formula	symmetry	system	method	calculated band-gap energy [eV]	measured
AuLiCuPSe4	I-4	-	vdW-DF-cx	0.43	-
1T-VTe2	P-3m1	+6.75% shear strain between [1-100] and [11-20]	r2SCAN+D3(BJ)+SOC	0.00	-
MgZn2O3	I-4m2, No. 119	-0.75% biaxial strain parallel to (110)	mBJ	3.26	MgZn2O3 (alloy, P63mc): band gap = 3.99 eV (film, optical transmission)
Rb2Ca2SbBi	P4mm, No. 99	under uniaxial strain of -3% in the [100] direction	HISS+SOC	1.58	-
CaAuInGa	C2/m, No. 12	under 3 GPa	HSE12	0.00	-
Cu2HgSiS4	Pc	+4.5% shear strain between [001] and [010]	AK13	1.40	-
KNbO3	P4mm	-	sX-LDA	2.75	-
Nb2WMo	Fm-3m	-	MS0	0.00	-
CsYSeTe	R3m	on the lattice of CsAcSeTe	optB88-vdW	1.78	-
WTi3Si3Ge	Pm, No. 6	-	HSE06	0.00	-
InGaAl2N4	R3m	-	LDA	1.12	-
Hf2NbSe2Te4	P3m1, No. 156	under uniaxial strain of +1% in the [11-20] direction	HSE06+D3(BJ)	0.00	-